Simulation summary

| Formula | Space group | Case | Method | Remark | Result | measured |
|---|---|---|---|---|---|---|
| Ru3PdAl4 | Pmmm | - | DFT (r2SCAN) | - | magnetization M 0.00 μ_B/atom | - |
| cubic DyFO | F4̄3m, No. 216 | - | DFT (r2SCAN) | - | volume per atom 12.9 A^3/atom | - |
| LiSrAs | Pnma | - | r2SCANh | - | magnetization M 0.00 μ_B/atom | - |
| orthorhombic Be₂PoTe | Pna2₁, No. 33 | interstitial H atom | r2SCAN, against HSE06's band edges | - | defect donor level below the conduction band edge 2.22 eV; acceptor ionisation energy (EA − EV) 0.43 eV; depth of the deepest CTL from the closest band edge 0.43 eV; formation energy of interstitial H⁺ with the Fermi level at the valence band maximum 1.64 eV | - |
| orthorhombic Cs₄HfIn₄P₈Si | I222, No. 23 | - | r2SCAN+rVV10 | - | E_form -0.59 eV per atom | - |
| hexagonal BRe₃ | P6₃22, No. 182 | - | DFT (r2SCAN) | - | volume per atom 12.9 A^3/atom | BRe3 (Cmcm): volume = 12.21 Å³/atom (diffraction) |
| hexagonal I₂Zr | P6₃/mmc, No. 194 | - | rev-vdW-DF2 | - | magnetization M 0.00 μ_B/atom | - |
| orthorhombic Ru₃Sn | Cmcm, No. 63 | - | DFT-LDA | - | mass density 11.82 g/cm³; formation energy ΔEcp relative to the most competing phases 208 meV/atom; electronic density of states at the Fermi level N(EF) 0.82 per eV per atom | - |
| triclinic Ca₇NiO₄₈Sr₁₆TiW₇ | P1, No. 1 | - | r2SCANh | - | mass density 5.86 g/cm³; formation energy ΔEcp relative to the most competing phases 33 meV/atom | - |
| hexagonal C₂Pt₃W₃ | P6̄m2, No. 187 | (0001) surface | DFT (r2SCAN) | - | γ_surf 1.67 J/m² | - |
| beta-OPb | - | - | HSE06+D3 | - | E_form -1.04 eV per atom | formation enthalpy = -217.3 kJ/mol (at 298 K) |
| orthorhombic CoPaSi | Pnma, No. 62 | (101) surface, nonmagnetic calculation | DFT (r2SCAN) | perhaps lowered by a distortion | γ_surf 1.48 J/m² | - |
| Cs2NiTe2S | P1 | - | hybrid DFT (HSE06) | - | theoretical lowest direct bandgap 1.77 eV; theoretical band gap with SOC 1.76 eV | - |
| rhombohedral ordered Ta₇Te₃.₅Se₉.₅ | R3, No. 146 | - | r2SCAN+rVV10 | - | volume per atom 23.6 A^3/atom | - |
| tetragonal Hf₂InPt₂ | P4₂/mnm, No. 136 | (101) surface | DFT (r2SCAN) | on (101), nearest to Hf and Pt | E_ads(dissociated CH₄, adjacent fragments, r2SCAN) -0.06 eV | - |
| tetragonal Al₃Ir₄RbSn | P4/nmm, No. 129 | - | r2SCAN+rVV10 | - | volume per atom 18.4 A^3/atom | - |
| tetragonal CoGa₅Nb | P4/mmm, No. 123 | - | BEEF-vdW | - | mass density 7.44 g/cm³; electronic density of states at the Fermi level N(EF) 0.43 per eV per atom | - |
| triclinic B₇Be₃N₇Te₃ | P1, No. 1 | - | G0W0 with spin-orbit coupling | - | theoretical VBM–CBM gap 2.30 eV | - |
| Ti3Au2C2 | P-3m1 | - | DFT (r2SCAN) | - | magnetization M 0.00 μ_B/atom | - |
| trigonal Al₂PrSi₂ | P3̄m1, No. 164 | - | DFT (r2SCAN) | - | E_form -0.43 eV per atom | - |
| BaLaPt2Si6 | Amm2 | - | DFT (r2SCAN) | - | volume per atom 19.0 A^3/atom | - |
| tetragonal AlN₄PSr₂ | I4̄, No. 82 | - | hybrid DFT (HSE06) | - | volume per atom 13.3 A^3/atom | - |
| rhombohedral Ni₂P₃Si₃ | R3̄, No. 148 | - | DFT (r2SCAN) | - | magnetization M 0.00 μ_B/atom | - |
| TiTaReAu | P4/nmm | - | DFT (PBEsol) | - | elastic shear modulus 103 GPa; Young's modulus 268 GPa | - |
| orthorhombic Ir₂Ni | Immm, No. 71 | (110) surface, nonmagnetic calculation | DFT (r2SCAN) | - | γ_surf 2.32 J/m² | - |
| hexagonal Cs₃KP₄Sn₄ | P6₃mc, No. 186 | - | DFT (r2SCAN) | - | E_form -0.42 eV per atom | - |
| orthorhombic B₂Os₂Pr | Fddd, No. 70 | (111) surface | RPBE | on (111), nearest to B and Os | dissociative adsorption barrier of gas-phase N₂ (RPBE) 0.38 eV; RPBE energy barrier for N₂ dissociation from the molecularly adsorbed state 1.43 eV; ETS for N₂ dissociation in RPBE 0.38 eV; RPBE dissociative adsorption energy of N₂ (adjacent fragments) -0.89 eV | - |
| Sc10Zr5Ru10Ag9Si | I4 | - | DFT (r2SCAN) | - | E_form -0.53 eV per atom | - |
| rhombohedral BeMn₁₅Nb₁₅V | R3m, No. 160 | (101̄1) surface, nonmagnetic calculation | DFT (r2SCAN) | - | γ_surf 3.05 J/m² | - |
| triclinic Na₂O₇S₂ | P1̄, No. 2 | - | DD-RSH-CAM | - | theoretical VBM–CBM gap 10.70 eV | - |
| monoclinic BaO₁₁Ti₅ | P2₁/c, No. 14 | - | hybrid DFT (HSE06) | - | magnetization M 0.00 μ_B/atom | - |
| cubic Ba₆HfO₈ | Fm3̄m, No. 225 | (111) surface | DFT (r2SCAN) | - | r²SCAN adsorption energy E_ads of molecularly adsorbed CH₄ -0.25 eV | - |